{"formula": "Ta3Mo", "sg": "P21/m", "case": "(0 0 1) surface plane, film thickness 11.0 Å", "xc": "r2SCAN+SOC", "E_vac − EF [eV]": 3.97}
{"formula": "Ca2Pt4AgGa3", "sg": "P-4m2", "case": "neutral Ca interstitial, 40-atom cell", "xc": "r2SCAN meta-GGA", "electronic density of states near the Fermi level (within about 0.4 eV) [states/eV per atom]": 0.320}
{"formula": "NbMoS4", "sg": "Pmmn", "case": "two-dimensional (2D) nanosheet, 1-layer", "xc": "r2SCAN+D3(BJ)", "theoretical band gap [eV]": 0.00}
{"formula": "Hf2Ni4ZnGa", "sg": "P-3m1", "xc": "PET-OMat-S (machine-learned potential)", "enthalpy of formation [eV/atom]": -0.52}
{"formula": "HfPt2S3Se3", "sg": "Cm", "case": "sheet, 1 layer", "xc": "SCAN+rVV10", "remark": "doubtful", "conduction band minimum below the vacuum level [eV]": 4.78}
{"formula": "Ag2CdI4", "sg": "I-42m", "case": "(101) surface, 22.7 Å film", "xc": "HSE06 hybrid DFT", "theoretical band gap [eV]": 3.12}
{"formula": "MnS2", "sg": "P-3m1", "case": "sheet, 2 layers", "xc": "HSE06 hybrid DFT", "remark": "doubtful", "theoretical band gap [eV]": 0.41, "observed": "bulk MnS2 (Pa-3): band gap 2.0 eV (approximate value quoted from Zhou et al.)"}
{"formula": "Ba2Cu2Cd2S5", "sg": "C2/m", "case": "(1 0 0) surface plane, film thickness 19.9 Å", "xc": "HSE06 hybrid DFT", "theoretical band gap [eV]": 2.21, "observed": "bulk Ba2Cu2Cd2S5 (C2/m): band gap 2.21 eV (UV-vis diffuse reflectance)"}
{"formula": "CsSnSbBr6", "sg": "P312", "case": "(11-20) surface plane, film thickness 11.2 Å", "xc": "vdW-DF-cx", "theoretical band gap [eV]": 2.22}
{"formula": "Mg2In7", "sg": "P-31m", "case": "(0001) surface, 14.4 Å film", "xc": "r2SCAN meta-GGA", "surface energy [J/m²]": 0.46}
{"formula": "Ti4W", "sg": "P21/m", "case": "(0 0 1) surface plane, film thickness 20.7 Å", "xc": "HSE06 hybrid DFT", "electronic density of states near the Fermi level (within about 0.2 eV) [states/eV per atom]": 0.750}
{"formula": "CaPdNiP2", "sg": "I-4m2", "case": "(100) surface, 6.0 Å film", "xc": "PBEsol+DMFT", "maximum long-time d-shell magnetic moment in the paramagnetic phase [μ_B]": 0.124, "maximum instantaneous local moment of a d shell [μ_B]": 0.978, "quasiparticle mass renormalisation": 1.235}